Simulation summary

Compound  Symmetry  Case  Functional  Remark  Result  observed
corundum-type In₂S₃  -  -  HSE06  doubtful  calculated largest eigenvalue gap in the neighborhood of the Fermi level 1.671 eV; calculated gap between the highest occupied and lowest unoccupied levels 1.671 eV  In2S3 (I41/amd): band gap = 2.1 eV
(110)-oriented CdO surface  F4̄3m, no. 216  5.4-Å-thick slab  r2SCAN  -  electron affinity χ 4.6 eV  -
(010)-oriented ordered W₀.₇₅Mo₀.₂₅Si₂ surface  Cmmm, no. 65  11.8-Å-thick slab  PBE  -  specific surface energy 2.4 J m-2  -
(010)-oriented Al₂Au₂EuK surface  Cm, no. 8  7.3-Å-thick slab  PBE  -  WF 2.9 eV  -
Pt3S2Se4  P-3m1  neutral H interstitial, 36-atom cell, from the pure elements  PBE  doubtful: it includes the strain energy of another functional's geometry  defect formation enthalpy ΔHf 0.7 eV  -
GaAuLi₂  F4̄3m, no. 216  germanium-for-gallium substitution, 1 out of 8  SCAN  -  D(E) averaged from about 0.4 eV below to about 0.4 eV above EF 0.286 states/eV per atom  -
(101̄0)-oriented NbSiC₂ surface  P6₃mc, no. 186  8.3-Å-thick slab  PBEsol  -  WF 4.8 eV  -
(100)-oriented CrWSi₄ surface  Cmmm, no. 65  8.9-Å-thick slab  PBE  doubtful  WF 4.4 eV  -
MgO  Fm-3m  (001) surface, 12.5 Å film  LDA  -  ionization potential 5.5 eV  MgO (Fm-3m): ionisation energy = 6.7 eV (MIES)
ordered AlP₀.₂As₀.₈  I4̄, no. 82  -  PBEsol  -  lattice constant a 8.914 angstrom; lattice parameter c 5.638 angstrom; ρ_calc 3.452 g/cm3; nearest-neighbor distance averaged over all atoms 2.417 angstrom; minimum atomic pair distance r_min 2.380 angstrom  -
PbBiP₁₂  P1̄, no. 2  -  PBEsol  -  ρ_calc 5.056 g/cm3; nearest-neighbor distance averaged over all atoms 2.345 angstrom; lattice constant a 5.682 angstrom; b lattice parameter 7.006 angstrom; Bi–neighbour distance averaged over the 6 closest atoms 2.881 angstrom; Pb–neighbour distance averaged over the 6 closest atoms 2.888 angstrom  -
(001)-oriented baddeleyite-type NbNO surface  -  5.1-Å-thick slab  LDA  -  calculated min. direct gap 1.629 eV  NbNO (P21/c): optical gap = 2.1 eV (at an unstated temperature, on a film)